PBEsol run on 4H-SiC (P63mc, hexagonal) finished: lowest optical phonon at the zone centre (negative if imaginary) = 188.6 cm⁻¹, mean electronic relative permittivity = 7.209, long-wavelength refractive index (mean over directions) = 2.685, birefringence (extraordinary less ordinary index) = 0.059 [observed: electronic permittivity 6.56 (4-layer polytype, in the basal plane, long-wavelength limit of Cauchy fit to measured indices), refractive index 2.64 (4H, at 600 nm); SiC (4-layer polytype, P63mc): size of the birefringence 0.0543 (doped, at 584 nm, interference fringes in a prism)]
PBE run on lutetium yttrium oxide LuYO3 (P3m1, trigonal) (remark: without LO-TO splitting) finished: top optical phonon = 503 cm⁻¹
r2SCAN run on zirconium tin oxide ZrSnO4 (C2, monoclinic), ε_biax = +1.5% in the (001) plane finished: volume = 25.4 Å³ per atom
rev-vdW-DF2 run on graphite (C) (P63/mmc, hexagonal), ε_biax = +0.5% in the (0001) plane finished: strain normal to the (0001) plane = 0.099 %